Simulation summary

HSE06 run on hexagonal Nd1 P3 Zn3 (space group P6_3/mmc, no. 194) (remark: without LO-TO splitting) finished: highest optical phonon frequency at Γ = 354 cm⁻¹
Boltzmann equation in r²SCAN run on cristobalite-type BAsO4 (space group I-4, no. 82) finished: fraction of the phonon thermal conductivity carried by interband tunneling at 300 K (r2SCAN BTE) = 0.26 %, κ_L,max/κ_L,min at 300 K (r2SCAN, BTE) = 1.19, lattice thermal conductivity along the least conductive direction at 300 K (BTE, r2SCAN) = 35.66 W m-1 K-1, mean relative phonon linewidth at 300 K (BTE, r2SCAN) = 0.70 %, direction-averaged lattice contribution to the thermal conductivity at 300 K from Boltzmann transport theory at the r2SCAN level = 40.28 W m-1 K-1
PBEsol run on cubic Hg1 O1 Zr3 (space group Pm-3m, no. 221) finished: magnetic moment = 0.00 μB/atom
HSE06 run on tetragonal B1 Cd1 Ga1 O4 (space group I-4, no. 82) finished: calculated minimum direct band gap = 4.61 eV
r²SCAN run on cubic S2 Si1 (space group Fd-3m, no. 227) finished: κ_ph,a (300 K, r2SCAN BTE) = 12.39 W m-1 K-1, b-axis κ_l at T = 300 K obtained by solving the BTE with the r²SCAN functional = 12.39 W m-1 K-1, c-axis lattice thermal conductivity at 300 K from the Boltzmann transport equation with r2SCAN = 12.39 W m-1 K-1, phonon MFP at 50% of cumulative κ_L at 300 K from the Boltzmann transport equation with r2SCAN = 68.1 nm, κ_L (avg., isotopically pure, 300 K, r2SCAN-BTE) = 12.54 W m-1 K-1, proportion of heat-carrying phonon scattering due to four-phonon interactions in an r2SCAN BTE calculation at 300 K = 2.7 %
r²SCAN+rVV10 run on monoclinic Er1 I6 Li2 Na1 (space group C2, no. 5) finished: heat of formation = -1.48 eV per atom
r²SCAN run on hexagonal Al3 C5 Hf2 Sc1 (space group P6_3/mmc, no. 194), no spin finished: heat of formation = -0.64 eV per atom
r²SCAN run on tetragonal Ag1 Al1 Te4 Zn2(103) surface (space group I-4, no. 82) finished: surface energy per unit area = 0.39 J m-2
r²SCAN run on cubic Mg1 Pt2 (space group Fd-3m, no. 227) finished: density = 13.33 g/cm³, decomposition energy (negative if stable) = 142 meV/atom, cohesive energy = 4.94 eV per atom, density of states at the Fermi level = 0.65 per eV per atom
r²SCAN run on cubic As1 Sc3 Te3 (space group I4_132, no. 214) finished: magnetic moment = 0.00 μB/atom
a photodiode's simulation (drift-diffusion, with HSE06's gap and carriers and r²SCAN's spectrum) run on tetragonal Ge1 K2 Mg1 Te4 (space group I-42m, no. 121) finished: bandwidth-efficiency product = 0.00 GHz, quantum efficiency at a wavelength of 940 nm = 0.00 %
isotropic Eliashberg theory in r²SCAN run on ScIn2S4 (space group R-3m) finished: superconducting critical temperature T_c (isotropic Migdal–Eliashberg, r2SCAN) = 7.3 K
r²SCAN+rVV10 run on rhombohedral Cd1 S1 Se4 Zn4(11-20) surface (space group R3m, no. 160) finished: E_vac − E_VBM = 6.02 eV
DD-RSH-CAM with spin-orbit coupling run on hexagonal F3 La1 (space group P6_3/mmc, no. 194) finished: calculated minimum direct energy gap less the fundamental gap with the dielectric-dependent range-separated hybrid DD-RSH-CAM = 0.24 eV
Boltzmann equation in r²SCAN run on Cu2GaAlTe2S2 (space group C2) finished: fraction of the phonon thermal conductivity carried by interband tunneling at 300 K (r2SCAN BTE) = 1.97 %, κ_L,max/κ_L,min at 300 K (r2SCAN, BTE) = 1.08, lattice thermal conductivity along the least conductive direction at 300 K (BTE, r2SCAN) = 4.96 W m-1 K-1, mean relative phonon linewidth at 300 K (BTE, r2SCAN) = 3.50 %, average lattice thermal conductivity at 300 K (r2SCAN) = 5.11 W m-1 K-1
r²SCAN+rVV10 run on tetragonal Te1 V1(001) surface (space group P4/nmm, no. 129) finished: E_vac − E_VBM = 4.97 eV
r²SCAN run on orthorhombic Te4 Y3 (space group Pbam, no. 55) finished: modulus of rigidity = 26 GPa, Young's modulus = 63 GPa
a fit to the RPA's screening (on r²SCAN's bands) run on orthorhombic Cs2 Se5 (space group P2_12_12_1, no. 19) finished: inverse screening length = 1.14 Å⁻¹
r²SCAN run on tetragonal Co1 Ge1 Pr1 (space group P4/nmm, no. 129) finished: K_0 = 72 GPa
HSE06 run on beta-GaO(OH) (space group Pmn2_1, no. 31) finished: heat of formation = -1.61 eV per atom; vs experimental value: GaO(OH) (Pnma): formation enthalpy = -705.1 kJ/mol, or -1.827 eV/atom (powder, from solubility measurements and heat-capacity entropy)
r²SCAN with independent particles and HSE06's gap, where absorption reaches 1 per μm run on orthorhombic Cd1 Cu2 S2 Si1 Te2 (space group Fmm2, no. 42), gap: HSE06, wavelength: 589, thickness: 500 (remark: by direct transitions alone, 0.37 eV above the indirect gap) finished: optical absorption edge taken at α = 1 μm⁻¹ = 1.56 eV
r²SCAN run on orthorhombic B2 Ba1 Ga2 O7(131) surface (space group Cmcm, no. 63) finished: surface energy per unit area = 1.03 J m-2
r²SCAN run on triclinic Ag2 Ge1 Hg1 S1 Se3(011) surface (space group P1, no. 1) finished: surface energy per unit area = 0.26 J m-2
strained cells' levels (r²SCAN, without spin-orbit coupling) run on tetragonal Cu2 Mg1 Si1 Te4 (space group I-42m, no. 121) finished: hole deformation potential Ξ_h = 1.3 eV
r²SCAN+rVV10 run on Ag2MgGeTe4 (space group I-42m) finished: modulus of rigidity = 13 GPa, Young's modulus = 36 GPa
PBEsol run on cubic Al12 Mo1 (space group Im-3, no. 204) finished: calculated E_gap = 0.00 eV
r²SCAN run on tetragonal Sb2 Si1 Ti5(101) surface (space group I4/mcm, no. 140) finished: workfunction = 3.81 eV
r²SCAN+U run on tetragonal Ni2 O4 Zn1 (space group I4_1/a, no. 88) (remark: without scattering by spins) finished: lattice thermal conductivity along the a axis at 300 K from the Boltzmann transport equation with r2SCAN+U = 21.54 W m-1 K-1, κ_lat,b (300 K, BTE, r²SCAN+U) = 21.54 W m-1 K-1, κ_L along c at 300 K (r2SCAN+U, phonon BTE) = 22.82 W m-1 K-1, lattice thermal conductivity along the most conductive direction at 300 K (BTE, r2SCAN+U) = 22.82 W m-1 K-1, average lattice thermal conductivity of the isotopically pure crystal at 300 K (BTE, r2SCAN+U) = 22.55 W m-1 K-1
r²SCAN+rVV10 run on trigonal Li1 Se2 Zr1 (space group P-3m1, no. 164) finished: density = 5.34 g/cm³, decomposition energy (negative if stable) = 17 meV/atom, cohesive energy = 4.81 eV per atom, density of states at the Fermi level = 0.39 per eV per atom
r²SCAN+U run on tetragonal Ba2 Co1 O7 Si2 (space group P-42_1m, no. 113) finished: highest longitudinal piezoelectric charge constant = 0.282 pC/N, largest e_33 over all crystal orientations = 0.02 C/m2, largest transverse piezoelectric stress coefficient e31,f of a film clamped in plane = 0.09 C/m2, piezoelectric d coefficient for hydrostatic loading = 0.0 pC/N, largest shear piezoelectric strain constant = 1.8 pC/N
r²SCAN run on tetragonal Au1 In3 Sr1(213) surface (space group I4mm, no. 107) finished: surface energy per unit area = 0.70 J m-2
r²SCAN run on monoclinic O13 V6 (space group C2/m, no. 12) (remark: the magnetic order is undecided) finished: maximum local magnetic moment = 0.75 μ_B, saturation magnetisation μ_0M_s = 0.22 T, absolute value of the spin polarization at E_F = 100 %, energy gain of the FM state over the most stable alternative spin configuration = 1 meV per magnetic atom